Simulation summary

We ran BEEF-vdW on Hf2S4Br3Cl [P1] and found that its formation energy per atom is -1.34 eV atom⁻¹.

We ran AM05 on orthorhombic HgCd4SSe4 [Imm2, orthorhombic] and found that its calculated minimum direct energy gap is 0.284 eV.

When TlSiS3 [P-31m] is calculated with PET-OMAD-S+D3(BJ) (machine-learned potential), the volume is 20.8 A^3/atom.

When tetragonal BaMg2Au2 [I4/mmm, tetragonal] is calculated with rev-vdW-DF2 (remark: doubtful: it includes the strain energy of another functional's geometry), the formation energy per atom is -0.63 eV atom⁻¹.

When tetragonal CuIn3P2Se2 [P-4m2, tetragonal] is calculated with r2SCAN (remark: without LO-TO splitting), the highest phonon wavenumber at q = 0 (without LO–TO splitting) is 329 1/cm.

We ran r2SCAN on trigonal Sc2Se [P-3m1, trigonal] and found that its formation energy per atom is -1.17 eV atom⁻¹.

We ran HSE06 on CdGa4Bi4Se [R3m] and found that its volume is 31.5 A^3/atom.

When trigonal EuLaPd2Sb2 [P-3m1, trigonal] is calculated with LDA, the calculated band gap is 0.00 eV.

When LuAsO4 [P4/nbm] is calculated with r2SCAN, the volume is 11.2 A^3/atom. As measured, LuAsO4 (I41/amd) has a volume of 12.53 Å³/atom (diffraction).

We ran vdW-DF3-opt1 on tetragonal Cs2CaMgAs2 [P-4m2, tetragonal] (remark: without LO-TO splitting) and found that its highest phonon wavenumber at q = 0 (without LO–TO splitting) is 245 1/cm.

When monoclinic Bi4Se4IBr2Cl [Cm, monoclinic] is calculated with HSE06+D3(BJ), the me* is 0.27 m0.

When HgZn2S3 [R3m] is calculated with DD-PBE0, the calculated band gap is 1.58 eV.

We ran PBEsol on tetragonal CdSc2O4 [P-42m, tetragonal] (on the lattice of CdGa2O4) (remark: without LO-TO splitting) and found that its highest phonon wavenumber at q = 0 (without LO–TO splitting) is 688 1/cm.

We ran HSE06 on tetragonal RuCd2 [P4/mmm, tetragonal] and found that its lowest optical phonon frequency at Γ (imaginary shown as negative) is 72.34 1/cm.

When ZrMoW2N2 [Amm2] is calculated with MACE-MPA-0 (machine-learned potential), the lowest optical phonon frequency at Γ (imaginary shown as negative) is -71.87 1/cm.

We ran r2SCAN on rhombohedral KTlI2 [R3m, rhombohedral] (+1.5% uniaxial strain along [11-20]) (remark: without LO-TO splitting) and found that its highest phonon wavenumber at q = 0 (without LO–TO splitting) is 109 1/cm.